DFT results

Within DFT (PBEsol), WRh2 (Cmcm, orthorhombic) is found to have an enthalpy of formation of -0.24 eV atom⁻¹.

ZnAl3GeN5 (P2221, orthorhombic) was studied in r²SCAN, of the electrons alone, at long wavelengths, where its n_max − n_min equals 0.004 and its real part of the refractive index equals 2.182.

Within Boltzmann equation in PET-OMat, on a structure that the potential relaxed and DFT didn't, YbBe2P2 (P-3m1, trigonal) (temperature: 300, grain: 50) is found to have a direction-averaged lattice thermal conductivity at room temperature from the phonon BTE with a machine-learning interatomic potential of 29.90 W/(m K), a largest principal value of the lattice thermal conductivity tensor at room temperature (machine learning interatomic potential, phonon BTE) of 36.20 W/(m K), a lowest directional lattice thermal conductivity at room temperature from the Boltzmann transport equation with a machine-learning interatomic potential of 17.28 W/(m K), a ratio of maximum to minimum directional lattice thermal conductivity at room temperature from the Boltzmann transport equation with a machine learning interatomic potential of 2.09, an average isotopically pure lattice thermal conductivity at room temperature (BTE, machine-learning potential) of 30.42 W/(m K) and an average phonon linewidth as a percentage of frequency at room temperature from a BTE calculation with a machine learning potential (MLP) of 0.97 %.

2H-BaNiO3 (P63/mmc) was studied in r²SCAN+U+rVV10, where its effective hole mass m_h* along the direction of smallest mass equals 2.78 mₑ, its hole effective mass in the heaviest direction equals 4.45 mₑ, its energy separation between the VBM and the opposite-spin valence band edge equals 0.00 eV and its VB1–VB2 splitting at the VBM equals 0.00 eV.

Within r²SCAN+rVV10, MgSiN2 (P41212, tetragonal) is found to have a calculated band gap of 4.18 eV. When MgSiN2 (wurtzite-type superstructure, orthorhombic, Pna21) is measured, the band gap is 5.6 eV (powder, X-ray absorption and emission spectroscopy).

Within r²SCAN+rVV10, TaV3O10 (P4/n, tetragonal) is found to have a total (electronic + ionic) dielectric constant of 56.4.

The (211) facet of GdLu3O6 (Ia-3, cubic) was studied in DFT (r2SCAN) (remark: may be polar), where its E_surf equals 1.92 J m⁻².

Within DD-r²SCANH with spin-orbit coupling, CuCd2GaS4 (Cm) is found to have a calculated band gap of 1.18 eV.

LaGaSb2 (C2221, orthorhombic) was studied in DFT (r2SCAN), where its electric field gradient V_zz at the Ga site equals -6.19 10²¹ V/m², its η_Q(Ga) equals 0.27, its ν_NQR(⁶⁹Ga) equals 12.97 MHz and its Ga-69 QCC equals 25.61 MHz.

Within DFT (r2SCAN), Co7Pt6 (R-3m) is found to have an enthalpy of formation of -0.10 eV atom⁻¹.

Ta2GaC MAX phase was studied in DFT (r2SCAN), where its modulus of rigidity (G) equals 122 GPa and its Young's modulus equals 307 GPa.

Ag2CdGeS4 (I-42m, tetragonal) (temperature: 900, bands: hse06, carriers: holes, doping: 19) was studied in strained cells' levels (r²SCAN, without spin-orbit coupling), where its DP constant for holes equals 2.5 eV.

Within Meep, on r²SCAN with the gap of HSE06, DyBiSbAsSe6 (P21/m) is found to have an extinction ratio of the wire grid at 365 nm of 58.4 dB and a transmittance of the wire-grid polariser at a wavelength of 365 nm of 58 %.

CaCo5O10 (C2/c, monoclinic) was studied in r²SCAN+U, where its volume per atom equals 11.7 A^3/atom.

YThO2N (P3m1) was studied in TASK, where its calculated band gap equals 4.10 eV.

Bi3RuO7 (P-1) was studied in hybrid DFT (HSE06), where its calculated smallest direct gap equals 1.43 eV, its density equals 8.73 g/cm^3 and its formation energy with respect to competing phases equals -11 meV atom⁻¹.